At the SOGGA level, HfCu (space group No. 129) shows a lowest zone-centre optic mode frequency (negative when imaginary) of 124.7 cm^-1.
At the PBEsol level, Zr3GeSn2 (space group No. 156) shows an atomic volume of 25 Å^3/atom.
At the MS0 level, Sr2Zn2BiSbF2 (space group No. 99) shows an atomic volume of 22 Å^3/atom.
According to r²SCAN, Ta5Mo3 (space group Im-3m) has a DOS near EF (about ±0.2 eV) of 0.965 states/eV per atom.
According to PBEsol, Ba2SrV2O8 (space group No. 166) has a formation energy per atom of -2.9 eV/atom.
According to PBEsol, PdCdF6 (space group No. 148) has a lowest zone-centre optic mode frequency (negative when imaginary) of 113.0 cm^-1.
According to r²SCAN+SOC, Ta4CuAl3 (space group No. 156) has a DOS near EF (about ±0.2 eV) of 0.702 states/eV per atom.
According to HSE06, ordered Cs1.5K0.5LiP (space group No. 6) (applied [001]–[010] shear of +1.12%) has a calculated direct band gap of 1.645 eV.
According to PET-MAD-S 1.6 (machine-learned potential), ordered Cd0.5Zn0.5S0.25Te0.75 (space group No. 38) has an atomic volume of 29 Å^3/atom.
At the PBEsol level, zincblende boron phosphide (space group No. 216) ([110] axis strained uniaxially by +2%) shows a strain energy of 5.212 meV atom⁻¹ and a uniaxial stress (tension positive) of 7.238 GPa.
At the r²SCAN+D3(BJ)-ATM level, Zr3VN4 (space group No. 25) (in the unit cell of Zr3TiN4) shows a DOS near EF (about ±0.2 eV) of 0.498 states/eV per atom.
At the PBEsol level, Ba2Ti3MnAs4O2 (space group No. 69) shows a calculated density of 5.893 g/cm^3, a ⟨dNN⟩ of 2.432 angstrom, a lattice parameter along the a axis of 7.967 angstrom, a unit-cell parameter b of 7.985 angstrom, a c lattice constant of 14.26 angstrom and a mean Ti–neighbor distance (2 nearest neighbors) of 1.999 angstrom.
According to HSE06, BaCuZnIn (space group No. 160) (in the unit cell of BaPtZnIn) has a DOS near EF (about ±0.2 eV) of 0.598 states/eV per atom and a mean magnitude of the group velocity on the Fermi surface of 4.709 10⁵ m/s.
At the MACE-MPA-0 (machine-learned potential) level, Mg3CuNi2In3 (space group No. 189) shows a lowest zone-centre optic mode frequency (negative when imaginary) of 67.91 cm^-1.
According to PBEsol, K3LuBr6 (space group C2/m) (on the lattice of K3LaBr6) has a lowest zone-centre optic mode frequency (negative when imaginary) of 14.63 cm^-1, an average high-frequency dielectric constant of 2.733 and a static refractive index n(0) averaged over directions of 1.653.
According to PBEsol, Li2BeSnS4 (space group No. 82) has a lowest zone-centre optic mode frequency (negative when imaginary) of 116.4 cm^-1, an average high-frequency dielectric constant of 5.297, a static refractive index n(0) averaged over directions of 2.302 and a birefringence (ne − no) of 0.095.
At the HSE06+D3 level, Hf2ZrS3Se3 (space group No. 156) (under 2 GPa) shows a calculated bandgap energy of 0.8 eV.
At the r²SCAN level, TiPt2Ni (space group No. 119) shows a DOS near EF (about ±0.2 eV) of 0.663 states/eV per atom, a mean magnitude of the group velocity on the Fermi surface of 2.848 10⁵ m/s, a polarization-averaged intraband plasma energy of 3.846 eV, an ab-plane unscreened plasma frequency of 3.424 eV, a Drude plasma energy ħω_p along the c axis of 4.576 eV and a mean ρ0 × λ over crystal directions of 13.96 10⁻¹⁶ Ω m².
According to MACE-MPA-0 (machine-learned potential), Sr2Zn2GeSn (space group P-6m2) has an atomic volume of 27 Å^3/atom.
At the HSE06 level, YSc2InN4 (space group No. 65) shows a calculated bandgap energy of 1.8 eV.
At the PBEsol level, CuGaW2O6 (space group No. 146) ((0001) plane strained biaxially by +1.6%) shows a DOS near EF (about ±0.2 eV) of 0.532 states/eV per atom, a strain energy of 4.979 meV atom⁻¹ and an average in-plane normal stress (+ tensile, − compressive) of 4.578 GPa.
As measured, MnAu4 (I4/m) has an ordered moment of 4.15 μB (for Mn, ordered alloy). At the PBEsol+SOC level, MnAu4 (space group No. 87) shows a DOS near EF (about ±0.2 eV) of 0.325 states/eV per atom, a largest local magnetic moment (spin contribution) of 3.918 Bohr magnetons and a maximum absolute m_orb over all atomic sites of 0.010 Bohr magnetons.
According to TM, NbV2Al (space group No. 139) has a formation energy per atom of -0.1 eV/atom.
Experiment gives Cs2NaYF6 (Fm-3m) a highest zone-centre phonon of 468 cm⁻¹. At the PBEsol level, elpasolite cesium sodium yttrium fluoride (remark: without LO-TO splitting) shows a maximum zone-center phonon frequency (no LO-TO splitting) of 469 cm^-1.
According to PET-OMAD-S (machine-learned potential), NaAlAsH (space group No. 186) ([11-20] axis strained uniaxially by +2%) has a strain energy of 1.869 meV atom⁻¹ and a uniaxial stress (tension positive) of 1.645 GPa.
According to r²SCAN, Rb4KH5 (space group R-3m) has a static εr of 7.
At the LDA level, NiS6F2 (space group No. 12) (remark: doubtful: it includes the strain energy of another functional's geometry) shows a formation energy per atom of -0.6 eV/atom.
According to r²SCAN, GaAl6Sb7 (space group No. 160) has a lowest zone-centre optic mode frequency (negative when imaginary) of 29.76 cm^-1, a κl,avg (300 K) of 40.49 W m⁻¹ K⁻¹, a κL perpendicular to c at room temperature of 44.30 W m⁻¹ K⁻¹, a lattice thermal conductivity parallel to c (300 K) of 32.89 W m⁻¹ K⁻¹ and a mean κ_lat of the monoisotopic crystal at room temperature of 41.75 W m⁻¹ K⁻¹.
According to PBEsol0+SOC, Pb3SnS4 (space group R-3m) (remark: doubtful: the k-mesh, or the interpolation on it, may be too coarse) has a calculated direct band gap of 0.253 eV.
According to r²SCAN, Li2PbGeS3Se (space group No. 8) ((010) plane strained biaxially by +2%) has a lattice parameter along the a axis of 8.171 angstrom, a unit-cell parameter b of 9.125 angstrom, a c lattice constant of 6.260 angstrom, a calculated density of 4.347 g/cm^3, a ⟨dNN⟩ of 2.377 angstrom and a minimum distance from Li to its nearest neighbors of 2.437 angstrom.
At the PET-MAD-S 1.6+D3(BJ) (machine-learned potential) level, Ca3Cd2Cu2As4 (space group No. 164) (-2.25% (11-20) biaxial strain, out-of-plane dimension fixed) (remark: without LO-TO splitting) shows a maximum zone-center phonon frequency (no LO-TO splitting) of 249 cm^-1.
According to MACE-MPA-0 (machine-learned potential), LiYTe2 (space group No. 164) has an atomic volume of 29 Å^3/atom.